Simulation summary

Compound	Symmetry	Case	Functional	Remark	Result	experimental value
monoclinic Cd9SnSe8	Cm	near pair	r²SCAN	-	calculated widest DOS gap near the Fermi level E_F 0.302 eV; calculated ε(lowest unoccupied) − ε(highest occupied) 0.302 eV	-
cubic PdPS(001) surface	P213	5.8 Å thin film	HSE	-	electronic density of states near the Fermi level (within about 0.2 eV) 0.197 states/eV per atom	-
rhombohedral MgSc2Se(11-20) surface	R-3m	5.4 Å thin film	vdW-DF2	-	electronic density of states near the Fermi level (within about 0.2 eV) 1.190 states/eV per atom	-
TiMoC	R3m	N substituting for C (site 2 of 2), 1 in 8	SevenNet-0 (machine-learned potential)	-	ΔE_sub -1.29 eV	-
trigonal Pd6Sn2P	P31m	neutral interstitial C, 27-atom cell, chemical potentials of the pure elements	N12	doubtful: it includes the strain energy of another functional's geometry	formation energy E_f 3.86 eV	-
ScCuIn	P63/mmc	(11-20) surface, 9.0 Å film	GGA-PBEsol	-	electronic density of states near the Fermi level (within about 0.2 eV) 0.858 states/eV per atom	-
tetragonal Hf2Zr3N5(110) surface	I4/mmm	9.1 Å thin film	GGA-PBEsol	-	surface energy 1.72 J/m2	-
orthorhombic Y2Pd3RhGe4	C222	In-for-Pd substitution (4-fold site), substituted fraction x = 1/9	GGA-PBEsol	doubtful: it relaxed to a cell whose proportions differ from the given one's by over 8%	electronic density of states near the Fermi level (within about 0.4 eV) 0.498 states/eV per atom	-
orthorhombic Sr2MgBi2(110) surface	Cmc21	14.1 Å thin film	HSE	-	average nearest-neighbor distance ⟨d_NN⟩ 3.058 Å; vertical distance between the film's topmost and bottommost nuclei 13.44 Å; shortest nearest-neighbor distance 2.836 Å	-
monoclinic TiMo2NbC4	C2/m	-	GGA-PBEsol	-	bulk modulus B_0 326 GPa	-
hexagonal Ta4B7P	P6/mmm	dopants far apart	HISS	doubtful: it includes the strain energy of another functional's geometry	energy of the pair relative to the two isolated defects -1.457 eV	-
tetragonal Pt5PbP	P4/mmm	-	DFT-LDA	-	electronic density of states near the Fermi level (within about 0.4 eV) 0.380 states/eV per atom	-
orthorhombic YB2C(010) surface	Pbam	3.4 Å thin film	MS-PBEl	-	calculated bandgap energy 0.00 eV	-
La2Au4GaSi3	P-4m2	Pb substituting for Si (4-fold site), 1 in 12	MS-PBEl	-	electronic density of states near the Fermi level (within about 0.4 eV) 0.351 states/eV per atom	-
SrYPt2P2	P-3m1	(11-20) surface, 8.2 Å film	r2SCAN+SOC	doubtful: it includes the strain energy of another functional's geometry	surface energy 1.33 J/m2	-
rhombohedral LaYBiTe	R3m	-	PET-MAD-S 1.6 (machine-learned potential)	-	stiffness matrix element C44 37.92 GPa; Poisson's ratio from the Hill-averaged bulk and shear moduli 0.301; polycrystalline longitudinal sound velocity 3.321 km s⁻¹; speed of sound (shear waves, polycrystal) 1.771 km s⁻¹; elastic Debye temperature θ_D 183.7 K	-
orthorhombic BaNiGe	Pnma	-	GGA-PBEsol	-	cell volume per atom 24.1 Å³/atom	volume 25.03 Å³/atom (293 K, diffraction)
tetragonal Cs2NaLiTe2	P-4m2	Br-for-Te substitution, substituted fraction x = 1/8	DFT-LDA	doubtful: it includes the strain energy of another functional's geometry	ΔE_sub 0.11 eV	-
orthorhombic Cs2AuBi	Cmcm	-	r²SCAN	-	cell length a 11.91 Å; b lattice parameter 8.031 Å; unit cell dimension c 7.460 Å	-
trigonal Rb2NaIrBr6(10-10) surface	P-3m1	12.7 Å thin film	r²SCAN	-	conduction band minimum below the vacuum level 3.00 eV	-
orthorhombic CaLa3Se4	Cmmm	P-for-Se substitution (next to 2 Ca and 4 La), substituted fraction x = 1/16	GGA-PBEsol	-	ΔE_sub 0.69 eV	-
orthorhombic In2Al3As4Sb	Imm2	-	GGA-PBEsol	-	reciprocal of the direction-averaged inverse hole effective mass 0.128 m₀	-
orthorhombic Sc2NiPtPd2ZnCd	I212121	-	r²SCAN	-	electronic density of states near the Fermi level (within about 0.4 eV) 0.469 states/eV per atom; energy relative to the composition-weighted average of Sc2Pt2Pd2ZnCd and Sc2Ni2Pd2ZnCd in their P-4m2 forms 6.947 meV atom⁻¹	-
MnPd6Sb	P4/mmm	-	PBEsol+DMFT	-	maximum dynamically screened moment of a d shell in the paramagnetic state 4.194 Bohr magnetons; largest equal-time local magnetic moment of any d shell 4.264 Bohr magnetons	-
monoclinic HgZn3SSe3	Cm	-	r²SCAN	-	cell volume per atom 23.4 Å³/atom	-
orthorhombic NiAg2Cu5	Pmmm	Li-for-Cu substitution (next to 2 Ag and 10 Cu), substituted fraction x = 1/20	HSE	-	ΔE_sub -0.36 eV	-
rhombohedral Ta2PdC	R-3m	neutral interstitial N, 28-atom cell, chemical potentials of the pure elements	vdW-DF-cx	doubtful: it includes the strain energy of another functional's geometry	formation energy E_f -0.85 eV	-
cubic Mg8SiSn3	Pm-3m	-	DFT-LDA	-	bulk modulus B_0 49 GPa	-
L12 NbRh3	-	-	DFT-LDA	doubtful: it includes the strain energy of another functional's geometry	formation enthalpy -0.54 eV/atom	-
monoclinic TiHf3Se8	P2/m	-	HSE06+D3(BJ)	-	calculated bandgap energy 0.73 eV	-
monoclinic BiSb3Te6	P21/m	-	r²SCAN	-	electron effective mass m* 0.20 m₀	-
rhombohedral La6Rh2CoAu	R3	-	TM	-	electronic density of states near the Fermi level (within about 0.4 eV) 0.880 states/eV per atom	-